Simulation summary

According to PBE+D3(BJ), rhombohedral antimony selenide has a bulk elastic modulus of 42 GPa. Experiment gives Sb2Se3 (Pnma) a bulk modulus of 30 GPa (powder, pressure-volume equation of state).
According to MACE-MPA-0+D3(BJ) (machine-learned potential), SnTiS4 (P3m1) has a bulk elastic modulus of 46 GPa.